When Sr3Ag4Si2 (C2/m, monoclinic) is calculated with optB88-vdW (remark: doubtful: it includes the strain energy of another functional's geometry), the formation energy is -0.39 eV per atom.
We ran RPA@PBEsol on Fe2PtPd (Pmmm) (remark: doubtful: it includes the strain energy of another functional's geometry) and found that its formation energy is -0.26 eV per atom.
When MnCrB4 (P6/mmm, hexagonal) is calculated with RPA@PBEsol (remark: doubtful: it includes the strain energy of another functional's geometry), the formation energy is -0.28 eV per atom.
When SnTe2 (P-3m1, trigonal) is calculated with r2SCAN+D3(BJ), the formation energy is -0.14 eV per atom.
We ran PET-MAD-S 1.6 (machine-learned potential) on CdHg4Se2Te3 (C2/m, monoclinic) and found that its formation energy is -0.17 eV per atom.
We ran DFT (PBEsol) on Mg4Ti4FeRu3Ni4 (P-43m, cubic) and found that its formation energy is -0.27 eV per atom.
When Ca2CdSeO6 (Fm-3m, cubic) is calculated with SCAN, the formation energy is -1.86 eV per atom.
We ran DFT-LDA on NbVO5 (P4/nmm) (remark: doubtful: it includes the strain energy of another functional's geometry) and found that its formation energy is -2.87 eV per atom.
We ran PET-OMat-S (machine-learned potential) on Ag2CuSn9 (C2/m, monoclinic) and found that its formation energy is 0.08 eV per atom.
We ran MACE-MPA-0 (machine-learned potential) on Y4AuCd (P4/mmm) and found that its formation energy is -0.38 eV per atom.
We ran DFT-LDA on TiTaCo4Ag2 (P-4m2) and found that its formation energy is 0.00 eV per atom.
When In4TeS3 (C2/m, monoclinic) (ordered, space group Cm, 50% unlike pairs) is calculated with PET-MAD-S 1.6 (machine-learned potential), the formation energy is -0.62 eV per atom.
We ran RPA@r2SCAN on Nb3WC2N2 (P3m1) and found that its formation energy is -0.70 eV per atom.
When Sr2AgCd (P21/m) is calculated with r2SCAN meta-GGA, the formation energy is -0.30 eV per atom.
When AcFeO6Cl (P312) is calculated with HSE06 hybrid DFT (remark: doubtful: it includes the strain energy of another functional's geometry), the formation energy is -0.92 eV per atom.
When Co5Al6 (Immm, orthorhombic) is calculated with DFT-LDA (remark: doubtful: it includes the strain energy of another functional's geometry), the formation energy is -0.62 eV per atom.
We ran rev-vdW-DF2 on Ba2TlNbO6 (I4/m, tetragonal) (remark: doubtful: it includes the strain energy of another functional's geometry) and found that its formation energy is -2.53 eV per atom.
We ran OFR2 on CrCu5P (P4/mmm) (remark: not the ground state; doubtful: it includes the strain energy of another functional's geometry) and found that its formation energy is 0.16 eV per atom.
We ran DFT (PBEsol) on Co5Al4Si (P4/mmm, tetragonal) and found that its formation energy is -0.64 eV per atom.
When CoPdSi (P63/mmc, hexagonal) is calculated with DFT (PBEsol), the formation energy is -0.49 eV per atom.
When PbCdSn2Se4 (I4/mmm, tetragonal) is calculated with SevenNet-0 (machine-learned potential), the formation energy is -0.48 eV per atom.
When NaBiS2 (R3m, rhombohedral) is calculated with WC, the formation energy is -0.75 eV per atom.
When VSn2PtSe8 (P3m1, trigonal) is calculated with DFT-LDA (remark: doubtful: it includes the strain energy of another functional's geometry), the formation energy is -0.36 eV per atom.
We ran r2SCAN meta-GGA on Mo2NbVSe8 (Pmm2) (remark: doubtful: it includes the strain energy of another functional's geometry) and found that its formation energy is -0.80 eV per atom.
We ran PBEsol+D3(BJ) on CuGaCl3Br (P1, triclinic) (remark: doubtful: it includes the strain energy of another functional's geometry) and found that its formation energy is -0.94 eV per atom.
We ran HSE06 hybrid DFT on GdCuAl4Ge2 (R-3m, rhombohedral) (remark: doubtful: it includes the strain energy of another functional's geometry) and found that its formation energy is -0.38 eV per atom.
We ran HSE06 hybrid DFT on CaAgO2 (P4/mmm) (remark: doubtful: it includes the strain energy of another functional's geometry) and found that its formation energy is -1.43 eV per atom.
When Pb2Cd3SeTe4 (I4mm) is calculated with r2SCAN meta-GGA, the formation energy is -0.44 eV per atom.
Measurements on Fe3Si (Fm-3m) find a formation enthalpy of -103 kJ/mol (at 298 K, by metal solution calorimetry). When D03 Fe3Si is calculated with r2SCAN+rVV10, the formation energy is -0.23 eV per atom.
We ran MS-PBEl on HgSn3TeSe3 (Amm2, orthorhombic) (remark: doubtful: it includes the strain energy of another functional's geometry) and found that its formation energy is -0.25 eV per atom.
When CuAlTe2 (Ama2, orthorhombic) is calculated with r2SCAN meta-GGA, the formation energy is -0.39 eV per atom.
When IFCl2 (P-1, triclinic) is calculated with PET-MAD-S 1.6+D3(BJ) (machine-learned potential), the formation energy is -0.76 eV per atom.